First-principles data

We ran r2SCAN meta-GGA on Ga3AlN2P2 (R3m) and found that its unit-cell edge length a is 3.519 Å, its c-axis lattice parameter is 34.84 Å, its mass density is 4.348 g/cm³, its avg. NN distance r_NN is 2.049 Å and its shortest interatomic distance d_min is 1.884 Å.
We ran HSE06 hybrid DFT on a neutral H interstitial in YAg6Al4 (P-6m2) (33-atom cell) and found that its density of states within about 0.4 eV of the Fermi energy is 0.254 states/eV per atom.
When ordered Rb0.25K0.75Cl2 (P1) is calculated with PET-MAD-S 1.6 (machine-learned potential), the bulk modulus is 13 GPa.
When Pd on the Pt site (Pd_Pt) (next to 3 Ni and 9 Pt) in Co3Pt3Ni (R3m) (Pd doping level: 16.7%) is calculated with r2SCAN meta-GGA, the density of states within about 0.4 eV of the Fermi energy is 0.988 states/eV per atom, the spin polarisation near the Fermi level is -64.81 %, the total spin magnetic moment of the cell is 15.29 Bohr magnetons and the largest local spin magnetic moment μ_spin is 2.133 Bohr magnetons.
When the (10-10) surface of FeGa2Al6 (P-62m) (film thickness 18.2 Å) is calculated with DFT (PBEsol), the net magnetization is 0.05 Bohr magnetons per atom.
When the (100) surface of ZrMnPt2 (I-4m2) (film thickness 5.9 Å) is calculated with PBEsol+DMFT, the largest persistent d-electron local moment in the paramagnet is 3.820 Bohr magnetons and the largest instantaneous d-shell moment m_inst is 3.919 Bohr magnetons.
When Pd3In (Pm-3m) is calculated with LDA (VWN), the density of states within about 0.4 eV of the Fermi energy is 0.779 states/eV per atom.
We ran DFT (PBEsol) on V5MnFe4 (P4/mmm) and found that its unit-cell edge length a is 2.838 Å, its c-axis lattice parameter is 14.18 Å, its mass density is 7.750 g/cm³, its avg. NN distance r_NN is 2.454 Å and its shortest interatomic distance d_min is 2.448 Å.
When Zn on the Ga site (Zn_Ga) in BiGaTeO6 (P312) (1 out of 6) is calculated with HSE06 hybrid DFT, the theoretical maximum bandgap in the neighbourhood of the Fermi energy is 3.435 eV and the theoretical gap between the highest occupied and lowest unoccupied levels is 0.000 eV. Experimentally, undoped BiGaTeO6 (P312) has a band gap of 3.49 eV (298 K, UV-vis diffuse reflectance).
When P on the S site (P_S) in CuIn2AsS2 (I-4m2) (1 out of 10) is calculated with DFT (PBEsol), the theoretical gap between the highest occupied and lowest unoccupied levels is 0.000 eV.
When ScHfTi2Sb2 (I4mm) is calculated with r2SCAN meta-GGA, the density of states within about 0.4 eV of the Fermi energy is 0.783 states/eV per atom.
We ran DFT (PBEsol) on Ge on the Si site (Ge_Si) in CrB-type ZrSi (1 out of 12) and found that its density of states within about 0.4 eV of the Fermi energy is 0.337 states/eV per atom.